First-principles data

[Hartree-Fock] Cr3GaTiSe8 (chromium gallium titanium selenide) (R3m, no. 160), neutral Ti on the Cr site (TiCr), simulation box of 26 atoms: cell spin magnetic moment = 16 μ_B, largest single-site spin moment (m_max) = 3.215 μ_B
[DFT-r2SCAN] Ti-Ag compound Ti4Ag3 (I4/mmm, no. 139), (110) face, 10.2 Å thick: mean nearest-neighbour distance = 2.791 Å, z_max − z_min of the slab's atomic positions = 8.164 Å, shortest interatomic distance d_min = 2.712 Å
[optB88-vdW] PdTl2Cl6 (palladium thallium chloride) (Fm-3m, no. 225): ν_VRH = 0.309, vL (polycrystal) = 2.649 km s⁻¹, aggregate shear-wave velocity VS = 1.392 km s⁻¹, elastic Debye temperature θD = 156.3 K
[DFT-HSE06] Sr-Bi compound Sr2Bi3 (C2/m, no. 12), Sn at the Bi position (SnBi) (9-fold site), 1 out of 15: N(E) within ~0.4 eV of EF = 0.344 states/eV per atom
[PET-OMat-S (machine-learned potential)] hexagonal InGaO3 (P63/mmc), Be substituting for Ga, 1 in 6: substitution energy E_sub = 1.0 eV
[DFT-r2SCAN] sulvanite Cu3VS4 (P-43m, no. 215): V/N = 19 A^3/atom; vs measured: volume = 19.59 Å³/atom (diffraction)
[DD-RSH-CAM] hexagonal zinc sulfide, Hf at the Zn position (HfZn), 1 out of 18: calculated largest energy gap near the Fermi level = 3.181 eV, largest single-site spin moment (m_max) = 1.095 μ_B; vs measured: undoped ZnS (2H, P63mc): band gap = 3.91 eV (2 K, gap at Gamma)
[DFT (LDA)] Hf-Zr-Ni compound Hf2ZrNi (P4/mmm, no. 123), (110) face, 8.9 Å thick (remark: doubtful: it includes the strain energy of another functional's geometry): surface energy = 1.9 J/m^2